Simulation summary

Task: estimate the PBEsol result for A-type Lu2O3 (P-3m1) (-1.5% equibiaxial strain in (0001)) (remark: without LO-TO splitting).
Answer: highest Γ-point phonon frequency 553 cm-1
When unstrained Lu2O3 (Ia-3) is measured, the highest zone-centre phonon is 612 cm⁻¹ (Raman).

Q: What does SevenNet-0+D3(BJ) (machine-learned potential) give for InTe (P6_3/mmc) (remark: without LO-TO splitting)?
A: The highest Γ-point phonon frequency is 206 cm-1.

Task: estimate the PET-OMAD-S+D3(BJ) (machine-learned potential) result for Al4Te2SeS (P3m1) (on the lattice of Ga4Te2SeS) (remark: without LO-TO splitting).
Answer: highest Γ-point phonon frequency 458 cm-1

Q: What does PET-MAD-S 1.6 (machine-learned potential) give for In3GaAsSb3 (Pmm2) (remark: without LO-TO splitting)?
A: The highest Γ-point phonon frequency is 221 cm-1.